Simulation summary

With r2SCAN+D3(BJ), we obtain for gamma-gallium selenide (R3m, #160) a cell parameter a of 3.754 Å, a lattice constant c of 24.09 Å, a calculated density of 5.040 g/cm^3 and an avg. NN distance rNN of 2.443 Å. Experiment gives GaSe (R3m) a = 3.755, c = 23.92 Å (3-layer polytype). Experiment gives GaSe (hexagonal, P63/mmc) a density of 5.03 g/cm³.
Calculations on Cu₂NF (P4̄m2, #115) (+2.4% uniaxial strain parallel to [110]) with DFT-PBE yield a cell parameter a of 2.949 Å, a lattice constant c of 5.593 Å, a calculated density of 5.471 g/cm^3, an avg. NN distance rNN of 1.962 Å, a minimum first-shell coordination distance d_min of N of 1.886 Å and a d_max from N to its first coordination shell of 1.886 Å.
Calculations on ScCu₂ (I4/mmm, #139) (-0.8% isotropic strain within the (001) plane) with DFT-PBE yield a cell parameter a of 3.288 Å, a lattice constant c of 8.435 Å, a calculated density of 6.267 g/cm^3, an avg. NN distance rNN of 2.686 Å, a minimum first-shell coordination distance d_min of Sc of 2.749 Å and a d_max from Sc to its first coordination shell of 2.750 Å.
Calculations on Th₂BiN₂ (I4/mmm, #139) (at 2 GPa) with DFT-r2SCAN yield a cell parameter a of 4.046 Å, a lattice constant c of 13.94 Å, a calculated density of 10.20 g/cm^3 and an avg. NN distance rNN of 2.601 Å. Experimentally, Th2BiN2 (I4/mmm) at ambient pressure has a = 4.075, c = 13.62 Å (X-ray diffraction). Experimentally, Th2BiN2 (U2N2Sb type, body-centered tetragonal, I4/mmm) at ambient pressure has a density of 10.3 g/cm³ (X-ray density).
Calculations on CuGaW₂O₈ (P2, #3) (-1% uniaxial strain parallel to [100]) with DFT-PBE yield a cell parameter a of 4.622 Å, a length of lattice vector b of 5.748 Å, a lattice constant c of 5.005 Å, a calculated density of 7.857 g/cm^3, an avg. NN distance rNN of 1.902 Å and a minimum first-shell coordination distance d_min of O of 1.826 Å.
Calculations on ordered Na₀.₈Li₀.₂Br (I4/mmm, #139) with DFT-PBE yield a cell parameter a of 4.218 Å, a lattice constant c of 29.57 Å, a calculated density of 3.146 g/cm^3, an avg. NN distance rNN of 2.897 Å, a minimum first-shell coordination distance d_min of Li of 2.799 Å and a d_max from Li to its first coordination shell of 2.983 Å.
Calculations on GaAl4As5 (Imm2) (+1% uniaxial strain along [001]) with DFT (LDA) yield a cell parameter a of 3.978 Å, a length of lattice vector b of 19.87 Å, a lattice constant c of 5.690 Å, a calculated density of 4.077 g/cm^3, an avg. NN distance rNN of 2.443 Å and a minimum first-shell coordination distance d_min of Al of 2.446 Å.
With DFT (LDA), we obtain for rutile germanium dioxide (-0.8% isotropic strain within the (001) plane) a cell parameter a of 4.337 Å, a lattice constant c of 2.878 Å, a calculated density of 6.420 g/cm^3, an avg. NN distance rNN of 1.870 Å, a minimum first-shell coordination distance d_min of Ge of 1.870 Å and a d_max from Ge to its first coordination shell of 1.873 Å. As measured, unstrained GeO2 (rutile structure, P42/mnm) has a density of 6.279 g/cm³ (298 K). As measured, unstrained GeO2 (rutile, P42/mnm) has a = 4.403, c = 2.866 Å.